DFT results

1. trigonal Co6NiGe2Si2 (P3m1): mBEEF average DOS within approximately ±0.4 eV of the Fermi level 0.570 states/eV per atom, DOS spin polarization near EF -24.70 %, largest single-site spin moment (m_max) 1.871 μ_B
2. KV2S2O (P4/mmm), +1.6% biaxial strain in the (001) plane: r2SCAN average DOS within approximately ±0.4 eV of the Fermi level 0.315 states/eV per atom, largest single-site spin moment (m_max) 1.768 μ_B, E(ε) − E(0) 6.965 meV per atom, average of the two in-plane principal stresses (tension taken as positive) 3.764 GPa
3. Mn2Ag5Ga (Pbam): r2SCAN+rVV10 (remark: not the ground state) average DOS within approximately ±0.4 eV of the Fermi level 0.390 states/eV per atom, DOS spin polarization near EF -31.26 %, largest single-site spin moment (m_max) 4.290 μ_B
4. orthorhombic CaTi2O4 (Cmcm): GFN1-xTB (tight binding) average DOS within approximately ±0.4 eV of the Fermi level 0.844 states/eV per atom
5. Ag10AlCd (C2/m), -2.25% biaxial strain in the (010) plane: TM average DOS within approximately ±0.4 eV of the Fermi level 0.281 states/eV per atom
6. trigonal Ir2CoPdSi2 (P3m1), -3% biaxial strain in the (0001) plane, other dimensions held: r2SCAN+rVV10 average DOS within approximately ±0.4 eV of the Fermi level 0.463 states/eV per atom, DOS spin polarization near EF -22.96 %, largest single-site spin moment (m_max) 1.495 μ_B, E(ε) − E(0) 49.53 meV per atom, average of the two in-plane principal stresses (tension taken as positive) -21.95 GPa
7. orthorhombic Cu2ZnGeS4 (Ama2), -1.5% biaxial strain in the (100) plane: r2SCAN average DOS within approximately ±0.4 eV of the Fermi level 0.322 states/eV per atom, E(ε) − E(0) 2.592 meV per atom, average of the two in-plane principal stresses (tension taken as positive) -1.346 GPa
8. triclinic MnPd4Cu (P-1): HSE06 average DOS within approximately ±0.4 eV of the Fermi level 0.343 states/eV per atom, largest single-site spin moment (m_max) 4.401 μ_B
9. rhombohedral Re3SnS4Te4 (R3m): MS0 average DOS within approximately ±0.4 eV of the Fermi level 0.397 states/eV per atom
10. trigonal W5MoN6 (P3m1), +2% biaxial strain in the (0001) plane, other dimensions held: BEEF-vdW average DOS within approximately ±0.4 eV of the Fermi level 0.740 states/eV per atom, E(ε) − E(0) 15.88 meV per atom, average of the two in-plane principal stresses (tension taken as positive) 10.32 GPa
11. rhombohedral Mn3Cr5Fe3Si5 (R3m), -3% biaxial strain in the (0001) plane: r2SCAN (remark: doubtful: the cells may be in different spin or electronic states, so their differences needn't come from the stated change) average DOS within approximately ±0.4 eV of the Fermi level 0.423 states/eV per atom
12. trigonal VTi2Si3C6 (P3m1), -2% uniaxial strain along [11-20]: LDA average DOS within approximately ±0.4 eV of the Fermi level 0.302 states/eV per atom
13. trigonal InAl2B5N8 (P3m1): HSE06+D3(BJ) average DOS within approximately ±0.4 eV of the Fermi level 0.150 states/eV per atom
14. monoclinic Ir4Mn (C2/m), at 2 GPa: rMS-RPBEl average DOS within approximately ±0.4 eV of the Fermi level 0.831 states/eV per atom, largest single-site spin moment (m_max) 3.027 μ_B
15. rhombohedral FeAu (R-3m), spins ferromagnetic: LDA average DOS within approximately ±0.4 eV of the Fermi level 0.933 states/eV per atom, DOS spin polarization near EF -67.50 %, largest single-site spin moment (m_max) 2.703 μ_B [observed: FeAu (P4/mmm): ordered moment 2.5 μB (film, for Fe)]
16. orthorhombic Co2Ge (Pnma), -1.6% uniaxial strain along [010]: PBEsol average DOS within approximately ±0.4 eV of the Fermi level 1.110 states/eV per atom, DOS spin polarization near EF -18.17 %, largest single-site spin moment (m_max) 0.539 μ_B, E(ε) − E(0) 2.019 meV per atom, σ_uniaxial (tensile > 0) -3.664 GPa